Calculated properties

Mo6Cs10N15 (R-3c)
functional: DFT (r2SCAN)
cell volume per atom: 23.1 Å^3/atom

Ti3Li2O6 (Fdd2)
functional: r2SCAN+U
cell volume per atom: 9.9 Å^3/atom

TiBa2S4 (Pnma)
functional: r2SCAN+rVV10
cell volume per atom: 27.2 Å^3/atom
experiment: volume = 27.27 Å³/atom (diffraction)

SnLa2CaO6 (R-3)
functional: r2SCANh
cell volume per atom: 14.4 Å^3/atom

Ti3C (Immm)
functional: DFT (r2SCAN)
cell volume per atom: 14.6 Å^3/atom

Hf7CeO16 (P-1)
functional: DFT (r2SCAN)
cell volume per atom: 11.9 Å^3/atom

Fe5GeB2 (I4/mcm)
functional: DFT (r2SCAN)
cell volume per atom: 10.3 Å^3/atom

V4SrO10 (P-1)
functional: r2SCAN+U
cell volume per atom: 12.8 Å^3/atom

Na2NbO6As (C2/c)
functional: r2SCANh
cell volume per atom: 13.5 Å^3/atom

Tl4Si5O12 (C2/c)
functional: DFT (r2SCAN)
cell volume per atom: 16.9 Å^3/atom
experiment: volume = 16.57 Å³/atom (293 K, diffraction)

CuNiCoGe2 (Pmma)
functional: DFT (r2SCAN)
cell volume per atom: 12.7 Å^3/atom

NbTl2RbO4 (Imm2)
functional: DFT (r2SCAN)
cell volume per atom: 22.9 Å^3/atom